Simulation summary

- In₂GaSb₂P (Cm): PBE (remark: doubtful) arithmetic mean of the Voigt and Reuss shear moduli 25.54 GPa, aggregate Young's modulus Y (VRH) 64.58 GPa, Poisson's ratio from the Hill-averaged bulk and shear moduli 0.264, empirical Vickers hardness estimate 3.856 GPa, aggregate compressional wave velocity V_P 3.924 km/s, shear sound speed (polycrystalline) 2.221 km/s
- CuNiAl₃ (P3m1): PBE N(E) within ~0.2 eV of E_F 0.203 states/eV per atom, Drude ħω_p (rms average over x, y and z) 5.633 eV, Drude ħω_p (ab-plane component) 5.946 eV, ω_p ∥ c 4.950 eV, mean ρ_0 × λ over crystal directions 14.57 10⁻¹⁶ Ω m², basal-plane ρλ 13.21 10⁻¹⁶ Ω m²
- Ba₂ZrSnO₆ (P4/mmm), +1% uniaxial strain along [100]: WC computed VBM–CBM gap 1.8 eV; vs experimental value: unstrained BaZr0.5Sn0.5O3 (alloy, Pm-3m): band gap = 4.2 eV (UV-vis diffuse reflectance at room temperature)
- CaMg₂Bi₂ (P3̄m1), -0.5% biaxial strain in the (0001) plane: PET-OMAD-S (machine-learned potential) average volume per atom 29 Å3/atom; vs experimental value: unstrained CaMg2Bi2 (P-3m1): volume = 29.76 Å³/atom (diffraction)
- MgGeN₂ (P3m1), +2% biaxial strain in the (0001) plane: PBEsol strain energy per atom 8.718 meV per atom, average in-plane stress (tensile positive) 5.731 GPa
- CdMgTe2 (P3m1): PBEsol ρ_calc 4.841 g/cm³, average nearest-neighbor distance ⟨d_NN⟩ 2.791 angstrom, a 4.565 angstrom, c 7.448 angstrom, ⟨d⟩ from the Mg site to its 4 NNs 2.786 angstrom
- MoSe₂, 2D form: PBE (remark: without LO-TO splitting) highest Γ-point phonon frequency 344 1/cm
- YCoGa₅ (P4/mmm): PBEsol (remark: doubtful: it includes the strain energy of another functional's geometry) ΔH_f -0.5 eV/atom
- PbGeCTe (R3m): LDA (remark: doubtful: it includes the strain energy of another functional's geometry) ΔH_f 0.4 eV/atom
- ordered Hf₀.₅Ti₀.₅O₂ (C2/m), +3% biaxial strain in the (010) plane: PBE average volume per atom 14 Å3/atom
- GeTiO₃ (Pm3̄m): optB86b-vdW (remark: doubtful) directional harmonic mean hole mass ⟨1/m_h*⟩⁻¹ 1.504 m₀
- MoVS₄ (P6̄m2), -2% uniaxial strain along [1-100]: rev-vdW-DF2 average transverse strain 0.428 %
- Fe2Co3Ni3 (P4mm): RPBE (remark: doubtful: it includes the strain energy of another functional's geometry) ΔH_f 0.0 eV/atom
- NbFeP (F4̄3m): PET-OMat-S (machine-learned potential) ΔH_f -0.7 eV/atom
- ordered BTa₀.₅Nb₀.₅O₄ (I4̄m2), +2% uniaxial strain along [110]: LDA (remark: doubtful: the result may have an error that comes from the set-up or the analysis) CBM effective mass 3.40 m₀
- IrMoS₄, 2D form: LDA N(E) within ~0.2 eV of E_F 0.691 states/eV per atom, largest on-site spin moment 0.001 μB
- Cu₂TlSe₂O₁₀ (C2/m), -3% biaxial strain in the (001) plane: LDA average volume per atom 13 Å3/atom
- HfZr₂SiO₈ (Amm2), on the lattice of HfZr2TiO8: PBEsol computed smallest valence-to-conduction band gap at the same k-point 3.321 eV
- Ta₂MoSi₆ (I4/mmm): PBEsol N(E) within ~0.2 eV of E_F 0.225 states/eV per atom
- InSc₅N₆ (P6̄m2): r2SCAN directional harmonic mean hole mass ⟨1/m_h*⟩⁻¹ 0.334 m₀
- stannite Cu₂HgSiTe₄ (I4̄2m): PBEsol ΔH_f -0.1 eV/atom
- Al4PN3 (P-43m): PET-MAD-S 1.6 (machine-learned potential) average volume per atom 13 Å3/atom
- Si₄CSn₃ (Pm), +1% uniaxial strain along [010]: r2SCAN average volume per atom 22 Å3/atom
- Si5CGe4 (Imm2), +1% biaxial strain in the (001) plane: PBEsol (remark: without LO-TO splitting) highest Γ-point phonon frequency 720 1/cm